Simulation summary

Task: estimate the r²SCAN result for AlBiSe (P21/m).
Answer: calculated lowest direct bandgap 1.065 eV

Q: What does HSE06 give for the (101) facet of PtTe (No. 131) (13.6 Å slab)?
A: The calculated lowest direct bandgap is 1.026 eV.

Q: What does HSE06 give for AlGa2P2Sb (No. 44)?
A: The calculated lowest direct bandgap is 1.554 eV.

Task: estimate the HSE06 result for the (110) facet of ZB InP (6.2 Å slab).
Answer: calculated lowest direct bandgap 1.724 eV
In the lab, bulk InP (sphalerite, F-43m) shows a band gap of 1.35 eV (at Γ).

Task: estimate the HISS result for the (11-20) surface of Cd2HgSSe2 (P3m1) (6.4 Å film).
Answer: calculated lowest direct bandgap 2.409 eV

Task: estimate the HSE06 result for Rb2HgGeSe4 (I-4).
Answer: calculated lowest direct bandgap 1.949 eV

Task: estimate the HSE06 result for the (101) facet of scheelite-type VLuO4 (No. 88) (9.0 Å slab).
Answer: calculated lowest direct bandgap 4.718 eV
Experiment gives bulk VLuO4 (I41/amd) a band gap of 3.87 eV (luminescence excitation spectra).

Task: estimate the HSE06 result for the (0001) facet of NiMgO3 (No. 148) (13.5 Å slab).
Answer: calculated lowest direct bandgap 2.789 eV

Task: estimate the HSE12s result for the (001) facet of SnCdK2S4 (No. 121) (13.4 Å slab).
Answer: calculated lowest direct bandgap 1.127 eV

Task: estimate the HSE06 result for rhombohedral BiBaO3.
Answer: calculated lowest direct bandgap 2.096 eV

Q: What does HSE06 give for the (010) facet of ordered Cd0.6Zn0.4Te (No. 8) (4.5 Å slab)?
A: The calculated lowest direct bandgap is 2.894 eV.
Measurements on Cd0.6Zn0.4Te (alloy, F-43m) find a band gap of 1.84 eV (film, 4.5 K, exciton photoluminescence plus binding energy).

Q: What does r²SCAN give for a (110) film of SrCaSn (about 11 Å thick)?
A: The calculated lowest direct bandgap is 0.830 eV.